scandium aluminate perovskite (space group #62), ε_biax = -1.2% in the (001) plane by rigid-ion Morse (force field) → cell volume per atom 9.3 Å3/atom [measured: unstrained ScAlO3 (Pnma): volume = 9.30 Å³/atom (283 K, diffraction)]
SnGeSi2O8 (space group Pm), -2.25% biaxial strain in the (100) plane by r2SCAN meta-GGA → cell volume per atom 9.0 Å3/atom